Simulation summary

Compound  Space group  Case  Functional  Remark  Calculated direct gap Eg,dir [eV]  experimental value
Ga4TaNb3O16  C2  -1.2% uniaxial strain along [001]  DFT-PBEsol  -  3.318  -
Zn3SeTe2  No. 21  under biaxial strain of -1.5% in the (001) plane  PBE0  -  2.046  -
α-carbon monoxide  -  ε = -3.6% along [001], all other strain components zero  DFT (LDA)  doubtful: the cells may differ in a second way, such as a distortion that only some of them made, so their differences needn't come from the stated change  5.524  -
NaBaHgBi  No. 216  -  GW (G₀W₀@r2SCAN)  -  1.238  -
coesite (silica)  No. 15  -  DFT-r2SCAN  -  6.701  SiO2 (P42/mnm): optical gap 8.75 eV (single crystal, 290 K, optical absorption threshold)
In2Ga3P5  No. 44  under biaxial strain of +0.8% in the (100) plane  DFT-PBEsol  -  0.917  Ga0.6In0.4P (alloy, F-43m): optical gap 1.85 eV (approximate, 3.5-4 nm film made by ion implantation on GaP(111), optical absorption)
La2SnBr2  No. 164  -  vdW-DF-C09  doubtful: the gap is so narrow that the bands may be crossed or inverted  0.298  -
Ag2HgSiS2Te2  No. 5  -  evGW0@r2SCAN  -  1.203  -
Sr3MoO6  No. 12  P = 10 GPa  mBEEF  -  3.100  -
CI3F  Pnma  on the lattice of CBr3F  mBEEF  -  2.176  -
In5P2As3  No. 119  under biaxial strain of +1.6% in the (110) plane  revPBE0  doubtful: the k-mesh, or the interpolation on it, may be too coarse  1.204  In5P2As3 (alloy, F-43m): band gap 0.79 eV (film, 77 K, photoluminescence)
Ba3La3YO9  No. 146  -  HSE12  -  4.931  -